Compound  Space group  Theory  Remark  Result  expt.
CdBaSb  Cmc2$_{1}$  DFT (r2SCAN)  -  density 5.99 g/cm³; energy above competing phases 23 meV/atom; cohesive energy 2.77 eV/atom  -
V$_{2}$CaO$_{4}$  P2$_{1}$/c  r²SCAN+U  -  volume 11 Å³/atom  V2CaO4 (Pnma): volume = 10.54 Å³/atom (diffraction)
CrSrF$_{6}$  R$\bar{3}$  DFT (r2SCAN)  -  density 4.27 g/cm³; energy above competing phases -63 meV/atom; cohesive energy 4.68 eV/atom  -
Cd$_{3}$PtPd$_{3}$Tb  R$\bar{3}$m  DFT (r2SCAN)  4f moments left out  net magnetic moment 0.0 μB/atom  -
NbTiMgB$_{6}$  P$\bar{6}$m2  DFT (r2SCAN)  -  net magnetic moment 0.0 μB/atom  -
VFeK$_{2}$F$_{6}$  Fm$\bar{3}$m  DFT (r2SCAN)  -  formation energy -2.9 eV/atom  -
Ni$_{2}$Y$_{2}$Li$_{3}$Sb$_{3}$  P3m1  DFT (r2SCAN)  -  formation energy -0.8 eV/atom  -
HfGa$_{2}$Se$_{4}$  R3m  hybrid DFT (HSE06)  -  calculated least direct gap 1.89 eV  -
NiZr$_{3}$Si$_{3}$  C2/m  DFT (r2SCAN)  -  density 6.00 g/cm³; energy above competing phases -4 meV/atom; cohesive energy 6.07 eV/atom; states at Fermi level 0.44 per eV per atom  -
NaCoMn2O6  Cm  r²SCAN+U  -  largest atomic moment 2.66 μB; magnetisation 0.59 T; lead of parallel spins over the best other order 0.0 meV per magnetic atom  -
zirconium diiodide  Pmn2$_{1}$  r²SCAN+D3  -  density 5.93 g/cm³; energy above competing phases -51 meV/atom  -
CsCoO2  C2/c  r²SCAN+U+rVV10  -  net magnetic moment 0.0 μB/atom  -
TlCN  R3m  hybrid DFT (HSE06)  -  calculated band gap 3.4 eV  -
Co$_{3}$BO$_{6}$  P2$_{1}$  r²SCAN+U  -  formation energy -1.5 eV/atom  -
Ca2Ti5O12  P-1  DD-r²SCANH  -  excess of the least direct gap over the band gap by DD-r2SCANH 0.26 eV  -
Tl$_{2}$GeTe$_{4}$  I222  hybrid DFT (HSE06)  -  calculated least direct gap 0.80 eV  -